MnP-type FeP by CHGNet 0.3.0 (machine-learned potential) => mean atomic volume 11.4 Å^3/atom [observed: volume 11.80 Å³/atom (diffraction)]
zinc-blende GaSb (F-43m), -0.8% uniaxial strain along [001] by PET-OMAD-S+D3(BJ) (machine-learned potential) => mean atomic volume 27.4 Å^3/atom
TaSnTe4 (tantalum tin telluride), isolated sheet, +2% biaxial strain in its plane by PBEsol => work function 5.08 eV
PtCoOSe (R3m), +2.25% uniaxial strain along [1-100] by PW91 => mean atomic volume 14.5 Å^3/atom
Ta3Te2Se (P-6m2) by WC => density of states within about 0.2 eV of the Fermi energy 0.795 states/eV per atom
FeRu (P4/mmm), +0.5% uniaxial strain along [100] by SevenNet-l3i5 (machine-learned potential) => mean atomic volume 12.3 Å^3/atom
TaMo2ReS8 (tantalum molybdenum rhenium sulfide) (P3m1) by PBE+D3(BJ) => total magnetic moment per atom 0.04 μB per atom
Ir-Pt-Al compound IrPtAl2 (P4/mmm), +1% biaxial strain in the (001) plane by SevenNet-0 (machine-learned potential) (remark: without LO-TO splitting) => highest-frequency Γ mode without LO–TO splitting 384 cm-1
LiMgAs (P4/nmm) by PBE+D3(BJ) => formation energy per atom -0.73 eV atom⁻¹
FeSe (iron selenide) (Cmme), +2.4% biaxial strain in the (001) plane, other dimensions held by rev-vdW-DF2 => total magnetic moment per atom 0.00 μB per atom
Ti5MoN6 (C2/m), -3.6% uniaxial strain along [001] by PBEsol => density of states within about 0.4 eV of the Fermi energy 0.427 states/eV per atom, strain energy 17.30 meV atom⁻¹, uniaxial tensile stress (negative in compression) -16.56 GPa
SiSn (P63mc) by PBE => lowest zone-centre optic mode frequency (negative when imaginary) 47.47 cm-1